{"formula": "rhombohedral CaGa₂I₆", "sg": "R3, no. 146", "xc": "r²SCAN+rVV10", "calculated band gap [eV]": 2.79}
{"formula": "tetragonal NaYTe₄", "sg": "P4/nbm, no. 125", "xc": "r²SCANh", "calculated band gap [eV]": 0.74}
{"formula": "tetragonal La₂Rh₂Cd", "sg": "P4/mbm, no. 127", "xc": "r2SCAN", "calculated band gap [eV]": 0.00}
{"formula": "orthorhombic Ca₅Al₂Si₂N₈", "sg": "Pbcn, no. 60", "xc": "GW (G0W0@r²SCAN)", "calculated band gap [eV]": 4.73}
{"formula": "orthorhombic Gd₁₁InAl₂₀O₄₈", "sg": "F222, no. 22", "xc": "HSE06", "calculated band gap [eV]": 5.89}
{"formula": "orthorhombic Hf₆IrN₄", "sg": "Cmcm, no. 63", "xc": "HSE06", "calculated band gap [eV]": 0.00}
{"formula": "orthorhombic La₆CoPb₂", "sg": "Amm2, no. 38", "xc": "r2SCAN", "calculated band gap [eV]": 0.00}
{"formula": "A-type dysprosium oxide", "xc": "HSE06", "remark": "4f levels left out", "calculated band gap [eV]": 5.74, "lab value": "Dy2O3 (Ia-3): band gap = 4.9 eV (optical edge)"}
{"formula": "Cs3Te2S", "sg": "C2/m", "xc": "HSE06", "calculated band gap [eV]": 1.73}
{"formula": "tetragonal TlInSe₂ (thallium indium diselenide)", "sg": "I4/mcm, no. 140", "xc": "HSE06+D3", "calculated band gap [eV]": 0.93, "lab value": "band gap = 1.12 eV (thermal gap from electrical transport)"}
{"formula": "CuGa31Sb8As24", "sg": "R3m", "xc": "r²SCAN+rVV10", "calculated band gap [eV]": 0.00}
{"formula": "wurtzite MgS", "sg": "P63mc", "xc": "HSE06", "calculated band gap [eV]": 4.59}
{"formula": "Nb5N6", "sg": "P63/mcm", "xc": "HSE06", "calculated band gap [eV]": 0.00}
{"formula": "cubic ordered In₀.₂₅Ga₀.₇₅As", "sg": "P4̄3m, no. 215", "xc": "HSE06+D3", "calculated band gap [eV]": 1.16, "lab value": "In0.25Ga0.75As (alloy, F-43m): band gap = 1.18 eV (film, strained on GaAs, optical measurement)"}
{"formula": "magnesite (magnesium carbonate)", "sg": "R3̄c, no. 167", "xc": "HSE06", "calculated band gap [eV]": 7.16}
{"formula": "tetragonal SrAg₂SiSe₄", "sg": "I4̄2m, no. 121", "xc": "HSE06", "calculated band gap [eV]": 0.94}
{"formula": "monoclinic Zr₄N₃", "sg": "C2/m, no. 12", "xc": "PBEsol", "calculated band gap [eV]": 0.00}
{"formula": "warwickite-type MgGaO(BO₃)", "xc": "HSE06", "calculated band gap [eV]": 5.28}
{"formula": "trigonal HgSb₂", "sg": "P3̄m1, no. 164", "xc": "r²SCAN+rVV10", "calculated band gap [eV]": 0.00}
{"formula": "triclinic CePd₇Au₄", "sg": "P1̄, no. 2", "xc": "r2SCAN", "calculated band gap [eV]": 0.00}
{"formula": "orthorhombic YSbSe₃", "sg": "Pnma, no. 62", "xc": "DD-r²SCANH with spin-orbit coupling", "calculated band gap [eV]": 1.66}
{"formula": "tetragonal In₃₁MoO₃₂", "sg": "I4mm, no. 107", "xc": "HSE06", "calculated band gap [eV]": 1.03}
{"formula": "Zn8In8SbP7S8", "sg": "P1", "xc": "G0W0 with spin-orbit coupling", "calculated band gap [eV]": 1.46}
{"formula": "orthorhombic NaCHN₄·H₂O", "sg": "Pmma, no. 51", "xc": "r²SCAN+rVV10", "calculated band gap [eV]": 5.05}
{"formula": "Cu16Zn8Sn7WS32", "sg": "Cm", "xc": "r²SCANh", "calculated band gap [eV]": 0.95}
{"formula": "Sr2Hf3S8", "sg": "C2/m", "xc": "HSE06 with spin-orbit coupling", "calculated band gap [eV]": 2.61}
{"formula": "monoclinic Cu₂CdSiSe₂S₂", "sg": "C2, no. 5", "xc": "DD-r²SCANH with spin-orbit coupling", "calculated band gap [eV]": 1.96}
{"formula": "rhombohedral MgZrO₃ (magnesium zirconate)", "sg": "R3̄, no. 148", "xc": "HSE06", "calculated band gap [eV]": 6.22}
{"formula": "monoclinic MoSb₂Se", "sg": "P2₁/c, no. 14", "xc": "r2SCAN", "calculated band gap [eV]": 0.00}
{"formula": "B2 ScIr", "xc": "r2SCAN", "calculated band gap [eV]": 0.00}
{"formula": "AgIrS2", "sg": "P21/m", "xc": "HSE06", "calculated band gap [eV]": 1.81}
{"formula": "huntite-type terbium gallium borate", "xc": "HSE06", "remark": "4f levels left out", "calculated band gap [eV]": 6.70}